formula & symmetry & method & bulk modulus [GPa] & experimental value \\
\hline
Al2PAs & Pmn2_1, No. 31 & GFN1-xTB (tight binding) & 69 & - \\
α-quartz SiO2 & - & PBE & 42 & bulk modulus = 38.3 GPa (single crystal, Hill average of measured single-crystal constants) \\
Al2GaBAs4 & Pmm2, No. 25 & PBEsol & 82 & - \\
Li2Cu2WS4 & I-42m & PET-OMat-S (machine-learned potential) & 47 & - \\
Ga7Sb2As5 & R3m & SevenNet-l3i5 (machine-learned potential) & 54 & - \\
InGaAlAs3 & P3m1 & AM05 & 63 & - \\
ReWS3Se & P3m1, No. 156 & PBE+D3(BJ) & 51 & - \\
Ga3In5Pt4 & P-43m, No. 215 & MACE-MPA-0 (machine-learned potential) & 84 & - \\